A neutral O vacancy (next to 1 Ge, 1 Hf and 1 Si) in HfGeSi2O8 [Immm] (36-atom cell, from the pure elements) was studied in TM (remark: doubtful: it includes the strain energy of another functional's geometry), where its defect formation energy equals 4.39 eV. Within SOGGA, a neutral vacancy on the O sublattice in NiTl2OsO6 [Fm-3m] (supercell size: 40 atoms) (remark: not the ground state; doubtful: the moment doesn't fit the electron count, so bands are partly filled on this k-mesh) is found to have a cell spin magnetic moment of 5.876 μB and a max. atomic spin moment ms of 1.520 μB. Within PBEsol, TiTaIr2(110) surface [P4/mmm] (6.1-Å-thick slab) is found to have a surface formation energy of 2.81 J/m^2. CaZnTeO5 [C2/c] was studied in DD-RSH-CAM, where its calculated maximum bandgap in the neighbourhood of the Fermi energy equals 5.628 eV and its calculated E_LUMO − E_HOMO equals 5.628 eV. The (010) surface of CoCu5Al4 [C2/m] (7.9 Å film) was studied in PET-OMat-S (machine-learned potential), where its surface formation energy equals 1.35 J/m^2. A neutral Rh vacancy (site 1 of 2) in Rh2Pt [Pnma] (24-atom cell) was studied in PBEsol, where its DOS near EF (about ±0.4 eV) equals 1.505 states/eV per atom. Zn replacing Si in ε-iron monosilicide [P2_13] (1 of 16 replaced) was studied in PBEsol (remark: doubtful: the moment doesn't fit the electron count, so bands are partly filled on this k-mesh), where its cell spin magnetic moment equals 2.506 μB and its max. atomic spin moment ms equals 0.650 μB. Within r2SCAN+rVV10, As replacing Te (site 1 of 2) in ordered PbSe0.625Te0.375 [C2/m] (1 of 9 replaced) is found to have an energy of substitution of 1.40 eV. ordered Cd0.2Hg0.8Te [I-4m2] was studied in r2SCAN, where its length of lattice vector a equals 4.664 Å, its lattice constant c equals 32.69 Å, its density equals 7.254 g/cm^3, its avg. NN distance rNN equals 2.846 Å and its shortest interatomic distance equals 2.842 Å. Within EV93, PrCoGe3 [I4mm] is found to have a magnetic moment of 0.45 μ_B/atom. Within r2SCAN+SOC, a nanosheet of TaSeTe [P3m1] (4 ML) is found to have a DOS near EF (about ±0.2 eV) of 0.630 states/eV per atom. Within r2SCAN, lithium hexatitanate [C2/m] is found to have a length of lattice vector a of 15.39 Å, a unit cell dimension b of 3.752 Å, a lattice constant c of 9.166 Å and an angle β between the conventional lattice vectors a and c of 99.39 °. In experiments on it, a = 15.306, b = 3.747, c = 9.14 Å (powder, on the paper's own axes).